formula  space group  system  experiment  theory  remark  result
monoclinic ordered MgHfPt₂Sb₀.₅As₁.₅  C2  -  -  HSE06 hybrid DFT  doubtful: it includes the strain energy of another functional's geometry  enthalpy of mixing ΔH_mix from the I4̄2d end members MgHfPt₂Sb₂ and MgHfPt₂As₂ 13.05 meV per atom
MgMnSn4  Fmmm  Fe substituting for Mn, 1 in 4  -  SevenNet-l3i5 (machine-learned potential)  -  substitution energy -0.20 eV
rhombohedral SnSbAs₂  R3m  Pb_Sb, 1 in 7  -  rVV10  -  average DOS within approximately ±0.4 eV of the Fermi level 0.459 states/eV per atom
tetragonal TaCo₂Ni  I4̄m2  (100) surface plane, 9.0 Å film  -  DFT (PBEsol)  -  WF 4.54 eV
rhombohedral Cd₇S₆Se  R3m  Te_S (site 2 of 6), 1 in 18  -  r2SCAN+D3(BJ)+SOC  doubtful: it includes the strain energy of another functional's geometry  substitution energy 0.88 eV
orthorhombic Ni₃P  Cmcm  -  Ni3P (I-4): formation enthalpy -192 kJ/mol, or -0.497 eV per atom (give or take 0.021, interpolated from the trend with composition, by direct drop calorimetry)  PET-OMat-S (machine-learned potential)  -  E_f -0.44 eV atom⁻¹
tetragonal Mg₅Ag₄Cu  P4/mmm  (110) surface plane, 9.1 Å film  -  r2SCAN meta-GGA  -  average DOS within approximately ±0.2 eV of the Fermi level 0.374 states/eV per atom
ScHf4Rh5  P4/mmm  (110) surface, 4.6 Å film  -  HSE06 hybrid DFT  doubtful: it includes the strain energy of another functional's geometry  surface energy 1.52 J/m2
Al2C  P63/mmc  -  -  OFR2  doubtful: it includes the strain energy of another functional's geometry  E_f -0.09 eV atom⁻¹
tetragonal Mg₂TiIr₅B₂  P4/mbm  Nb_Ti, 1 in 4  -  r2SCAN+SOC  doubtful: it includes the strain energy of another functional's geometry  substitution energy 1.04 eV
ScGaO3  C2/c  (001) surface, 5.3 Å film  -  r2SCAN meta-GGA  -  ionisation energy 6.58 eV
rhombohedral Ca₄Ag₃Bi  R3̄m  -  -  HSE06 hybrid DFT  -  B0 34 GPa
monoclinic Sb₃AsS₆  P2₁/m  2D slab, 2 layers  -  HSEsol  -  ionisation energy 5.71 eV
hexagonal MgNi₆As₃P  P6̄m2  -  -  r2SCAN meta-GGA  -  mass density 7.416 g/cm^3; mean distance to the closest neighbouring atom 2.356 Å; lattice constant a 6.812 Å; c 3.522 Å; As–neighbour distance averaged over the 6 closest atoms 2.397 Å; P–neighbour distance averaged over the 6 closest atoms 2.317 Å
tetragonal Sr₂Pd₅AuGa₂  P4mm  -  -  MACE-MPA-0 (machine-learned potential)  -  Debye temperature (elastic) 216.8 K
ScTiRh  P4/nmm  Au substituting for Rh, 1 in 8  -  HSE06 hybrid DFT  -  average DOS within approximately ±0.4 eV of the Fermi level 0.554 states/eV per atom
rhombohedral Zn₂TiSnO₆  R3  -  -  WC  -  enthalpy of mixing ΔH_mix from the R3c end members ZnTiO₃ and ZnSnO₃ 15.46 meV per atom
ZrFe4Si2  P42/mnm  -  -  rVV10  doubtful: it includes the strain energy of another functional's geometry  E_f -0.43 eV atom⁻¹
rhombohedral CaHgI₂  R3̄m  (112̄0) surface plane, 19.7 Å film  -  HSEsol  -  calculated E_gap 3.87 eV
rhombohedral BaSiF₆  R3̄m  (112̄0) surface plane, 3.6 Å film  -  r2SCAN meta-GGA  -  EA 1.41 eV
trigonal Ag₃CuAl₂  P3m1  Si_Al (site 2 of 2), 1 in 8  -  HSE06 hybrid DFT  -  average DOS within approximately ±0.4 eV of the Fermi level 0.272 states/eV per atom
ScOI  -  S_O (site 2 of 2) in a sheet, 1 in 8  -  HSE06 hybrid DFT  doubtful  EA 3.44 eV
trigonal GaAl₅  P3̄m1  -  -  HLE17  -  average DOS within approximately ±0.2 eV of the Fermi level 0.390 states/eV per atom
cubic Pd₃In  Pm3̄m  (311) surface plane, 6.0 Å film  -  DFT (PBEsol)  -  surface energy 1.64 J/m2